Computed values

Ta$_{2}$Zr$_{2}$C$_{3}$Si in R3m, on the lattice of Ta2Nb2C3Si by PBE -> calculated bandgap energy 0.00 eV
AlCu2GaO4 in P-3m1 by GW (G₀W₀@PBE) -> calculated bandgap energy 2.52 eV [measured: CuAl0.5Ga0.5O2 (alloy, R-3m): band gap 2.84 eV (optical absorption)]
Si2CGe in P3m1 by revPBE -> calculated bandgap energy 0.00 eV
α-PbO2-type TiO$_{2}$, +1.6% uniaxial strain along [001], other dimensions held by GFN1-xTB (tight binding) -> calculated bandgap energy 2.01 eV [measured: TiO2 (Pbcn): band gap 3.18 eV (powder, nanostructure, valence-loss EELS and UV-VIS diffuse reflectance)]
B1 SrTe, -1.2% uniaxial strain along [001] by GW (G₀W₀@PBE) -> calculated bandgap energy 2.90 eV [measured: unstrained SrTe (Fm-3m): smallest direct gap 3.6 eV (optical spectroscopy)]
LiBeP in P4/nmm by HSE06 -> calculated bandgap energy 1.88 eV
SnGeSeTe in Pm by HSE06@PBE -> calculated bandgap energy 0.62 eV
HgZn$_{3}$Se$_{2}$Te$_{2}$ in P3m1, -3% biaxial strain in the (0001) plane by HSE06+D3(BJ) -> calculated bandgap energy 0.21 eV
PbZnO2 in P3m1, at 0.5 GPa by PBE -> calculated bandgap energy 0.84 eV
MgZnO$_{2}$ in Cm, at 12 GPa by LDA -> calculated bandgap energy 2.13 eV [measured: Mg0.5Zn0.5O (alloy): band gap 4.5 eV (film)]
BAlAsSb in Pmm2 by PBEsol+D3(BJ) -> calculated bandgap energy 0.00 eV
BaCdAsF in P4/nmm, +2% uniaxial strain along [001] by PBEsol -> calculated bandgap energy 0.98 eV
CsO3Cl in R3m, on the lattice of RbO3Cl by GW (G₀W₀@PBE) -> calculated bandgap energy 8.28 eV
AlBiFe2O6 in R3, +1.5% uniaxial strain along [0001] by PBEsol -> calculated bandgap energy 0.44 eV
KNaTiO$_{3}$ in C2/c, +3% uniaxial strain along [010] by GLLB-SC -> calculated bandgap energy 6.13 eV
LiCaHSiO4 in P21 by PBE0@PBE -> calculated bandgap energy 7.54 eV
Fe$_{3}$PtNi$_{3}$ in R3m, -1.2% biaxial strain in the (0001) plane by PBE -> calculated bandgap energy 0.00 eV
RbNaS in P4/nmm by GW (G₀W₀@PBE) -> calculated bandgap energy 4.05 eV
Cd2HgZnS4 in P3m1, +1.6% biaxial strain in the (0001) plane, other dimensions held by r2SCAN -> calculated bandgap energy 1.01 eV
In$_{2}$MoO$_{6}$ in P-31m by WC -> calculated bandgap energy 2.01 eV
SrPbSbI in Pmm2, on the lattice of SrPbAsI by PBE+D3(BJ) -> calculated bandgap energy 0.37 eV
monoclinic ordered In₀.₂₅Ga₀.₂₅Al₀.₅Sb in Cm, no. 8 by rSCAN -> calculated bandgap energy 0.70 eV
WMoO$_{4}$ in Pnc2, on the lattice of WTiO4 by RPBE -> calculated bandgap energy 0.00 eV
Li$_{2}$SrTa$_{2}$O$_{7}$ in I4/mmm by PBEsol -> calculated bandgap energy 2.12 eV [measured: band gap 3.9 eV (powder, diffuse reflectance)]